Calculated properties

Formula, Space group, System, Theory, Remark, Calculated direct band gap [eV], observed
In2GaAlAs4, Cm, "(010) surface, 8.3 Å film", HSE06@PBE, -, 1.775, -
zinc-blende gallium phosphide, #216, -, PBEsol+SOC, -, 1.549, "smallest direct gap = 2.89 eV (zincblende, 0 K)"
3R-WS2, R3m, "sheet, 2 layers", PW91, -, 1.863, "bulk WS2 (3R, R3m): smallest direct gap = 2.06 eV (77 K, A exciton transition energy, exciton binding not added)"
alpha-PbO2-type germanium dioxide (100) surface, #60, 8.7 Å thin film, HSE06@PBE, -, 3.565, "bulk GeO2 (rutile, P42/mnm): band gap = 4.68 eV (10 K, optical absorption)"
rutile TiO2, P42/mnm, "(001) surface, 8.8 Å film", HSE03, -, 3.842, "bulk TiO2 (rutile, P42/mnm): smallest direct gap = 3.2 eV"
PbCdSSe, P3m1, -, r2SCAN, -, 1.224, -
rock-salt rubidium chloride (001) surface, #225, 13.1 Å thin film, HSE06@PBE, -, 6.076, "bulk RbCl (rocksalt, Fm-3m): band gap = 8.2 eV (80 K, direct, Γ15(3/2)-Γ1 interband threshold, optical absorption)"
A-lanthanum oxide (001) surface, -, 18.1 Å thin film, HSE06, -, 5.546, "La2O3 (C-form, Ia-3): optical gap = 5.6 eV (film, onset of strong absorption, UV absorption edge)"
beta-Zn2V2O7, C2/m, "(110) surface, 15.1 Å film", HSE06, -, 3.801, -
ZrPdSn, F-43m, "(110) surface, 4.5 Å film", HSE06@PBE, -, 1.034, -
orthorhombic cesium lead bromide (010) surface, #62, 4.5 Å thin film, HSE06@PBE, -, 4.710, -
wurtzite gallium arsenide, -, -, HSE06@PBE, -, 0.748, "GaAs (cubic, F-43m): band gap = 1.4 eV (298 K)"
cubic diamond (carbon), -, "(111)-oriented surface, slab thickness 4.1 Å, H-passivated", GLLB-SC, -, 6.423, "bulk C (diamond, Fd-3m): smallest direct gap = 7.3 eV (Γ25'v to Γ15c)"
YTaO₄ (yttrium tantalate), #4, -, HSE06@PBE, -, 5.246, "YTaO4 (C2/c): optical gap = 5.0 eV (single crystal, absorption edge from Tauc plots of polarized transmittance)"
ordered Sn₀.₂₅Si₀.₂₅Ge₀.₅ (110) surface, #122, "slab thickness 4.2 Å, H-passivated", r2SCAN, -, 2.258, -
WZ indium phosphide (112̄0) surface, -, 4.2 Å thin film, HSE06@PBE, -, 2.696, "InP (P63mc): band gap = 1.42 eV (nanostructure, 300 K, photoluminescence)"
HfSe₂ (hafnium diselenide), #194, "nanosheet, 2 monolayers", LDA, -, 0.946, "bulk HfSe2 (1T, P-3m1): smallest direct gap = 2.02 eV (reflectivity)"
ordered Hf₀.₅Zr₀.₅O₂ (010) surface, #59, 5.4 Å thin film, PBE0@PBE, -, 5.039, -
zinc-blende ZnSe (110) surface, -, 8.0 Å thin film, GLLB-SC, -, 3.357, bulk ZnSe (F-43m): band gap = 2.58 eV (298 K)
epsilon-gallium telluride, -, "nanosheet, 3 monolayers", HSE06@PBE, -, 1.717, "GaTe (P63/mmc): smallest direct gap = 1.45 eV (film, optical transmission)"
CdCl₂ (cadmium chloride), #166, -, rev-vdW-DF2, -, 3.492, "band gap = 6.4 eV (single crystal, near-normal-incidence reflectance)"
InGaNAs, R3m, "(11-20) surface, 7.6 Å film", PBE, -, 0.621, -
Nb2AsP, Pc, "(010) surface, 14.5 Å film", PBE, doubtful: the gap is so narrow that the bands may be crossed or inverted, 0.097, -
zinc-blende Si₀.₅Ge₀.₅ (110) surface, -, "slab thickness 7.9 Å, H-passivated", BLYP, -, 1.449, -